First-principles data

Compound, Space group, System, Method, Remark, Mean atomic volume [Å³/atom], experiment
Y8S3, "R-3m, #166", -, DFT (PBEsol), -, 26, -
Y2HfScZn12, P-6m2, -, DFT (r2SCAN), -, 17, -
WSi2, "Cmcm, #63", -, PET-OMat-S (machine-learned potential), -, 14, WSi2 (I4/mmm): volume 13.48 Å³/atom (diffraction)
AlB2-type CrB2, "P6/mmm, #191", under uniaxial strain of -1% in the [0001] direction, rVV10, -, 8, unstrained CrB2 (P6/mmm): volume 7.82 Å³/atom (diffraction)
scheelite-type CaSeO4, -, -, SevenNet-l3i5 (machine-learned potential), -, 13, -
6H-Ba3SrTa2O9, -, -, optPBE-vdW, -, 17, volume 16.35 Å³/atom (diffraction)
rhombohedral Bi2Se3, -, under uniaxial strain of +3% in the [1-100] direction, r2SCAN+D3(BJ), -, 29, unstrained Bi2Se3 (R-3m): volume 28.38 Å³/atom (diffraction)
Li3O2, "R-3m, #166", -, DFT (r2SCAN), -, 13, -
Al5P2AsSb2, "R3m, #160", "21% unlike-species pairs, R3m ordering", hybrid DFT (HSE06), -, 24, -
Y2Fe2In, "Cmmm, #65", (010) in-plane biaxial strain of +1.6%, SevenNet-l3i5 (machine-learned potential), -, 22, -
Cu7Cd, "Fm-3m, #225", under uniaxial strain of +1.5% in the [001] direction, GFN1-xTB (tight binding), -, 15, -
Cd2SnZn2Te5, "P1, #1", "37% unlike-species pairs, Cm ordering", DFT (r2SCAN), doubtful, 34, -
VNb7, "P4/mmm, #123", -, HSE12, -, 17, -
Sc2C, "P-3m1, #164", -, DFT (r2SCAN), -, 18, -
Zr3Se2Te4, P-3m1, -0.75% biaxial strain in the (0001) plane, HSE06+D3(BJ), -, 26, -
Y4Po3Te, Pm-3m, -, hybrid DFT (HSE06), -, 31, -
Ag9Cu, "C2/m, #12", under uniaxial strain of +2% in the [001] direction, DFT (r2SCAN), -, 17, -
CoTi2Se4, "C2/m, #12", -, DFT (PBEsol), -, 17, -
Pb3Zn2Se2Te3, "Imm2, #44", -, DFT (r2SCAN), -, 35, -
TiSn2O6, P-31c, -, MACE-MPA-0 (machine-learned potential), -, 12, -
Zn6S2Te3Se, "P1, #1", -, Stillinger-Weber (force field), -, 25, -
Ga2SiSe, I-42d, -, hybrid DFT (HSE06), -, 23, -
Zn4HgSeTe4, "P1, #1", (001) in-plane biaxial strain of +1.6%, DFT (r2SCAN), -, 29, -
Nb4Zn3, "P6/mmm, #191", -, mBEEF, -, 16, -